HSE06 gives As3CdIn3Te [R3m] a calculated least direct gap of 0.50 eV and a calculated band gap with spin-orbit coupling of 0.33 eV.
HSE06 predicts that B3F3N3Sb [P1] has a calculated least direct gap of 4.88 eV and a calculated band gap with spin-orbit coupling of 4.26 eV.
Experimentally, CdTe (F-43m) has a band gap of 1.45 eV (bulk). HSE06 predicts that CdTe [Pm-3n] has a calculated least direct gap of 1.53 eV.
HSEsol predicts that KLaMgO6Te [I-4] has a calculated least direct gap of 4.86 eV, a calculated band gap with spin-orbit coupling of 4.86 eV, a density of 5.85 g/cm³ and an energy above competing phases of 0 meV/atom.
In experiments on Cu3NaO6Sn2 (C2/c), the band gap is 2.2 eV (powder, diffuse reflectance at room temperature). HSE06 predicts that Cu3NaO6Sn2 [C2/m] has a calculated least direct gap of 1.82 eV, a calculated band gap with spin-orbit coupling of 1.81 eV, a density of 5.71 g/cm³ and an energy above competing phases of -13 meV/atom.
HSE06 gives GeO(SO4) [C2/c] a calculated least direct gap of 5.68 eV.
HSE06+D3 predicts that Mg3Mo2Se7 [P312] has a calculated least direct gap of 1.44 eV, a calculated band gap with spin-orbit coupling of 0.91 eV, a density of 5.06 g/cm³ and an energy above competing phases of 234 meV/atom.
r²SCANh predicts that Ag16AuB15O32 [P1] has a calculated least direct gap of 1.84 eV and a density of 4.73 g/cm³.
HSE06 gives CaO4Sr [C2] a calculated least direct gap of 5.67 eV.
HSEsol gives monoclinic LaTaO4 [P21/c] a calculated least direct gap of 5.18 eV, a calculated band gap with spin-orbit coupling of 5.02 eV, a density of 7.99 g/cm³ and an energy above competing phases of -55 meV/atom.
HSE06 gives InO2Rb [R-3m] a calculated least direct gap of 3.79 eV and a calculated band gap with spin-orbit coupling of 3.61 eV.
HSE06 gives F4Ge9Se16 [I-4] a calculated least direct gap of 2.82 eV.
HSE06 gives BaBiO3 [R3] a calculated least direct gap of 2.85 eV.
HSE06 gives C36GeSi35 [P3m1] a calculated least direct gap of 3.15 eV.
In the lab, O3W (P21/c) shows a smallest direct gap of 3.5 eV (direct optical gap, photoelectrochemical). HSE06 gives O3W [R3c] a calculated least direct gap of 3.54 eV.
HSE06 gives HfI2Se2 [C2/m] a calculated least direct gap of 2.11 eV and a calculated band gap with spin-orbit coupling of 1.90 eV.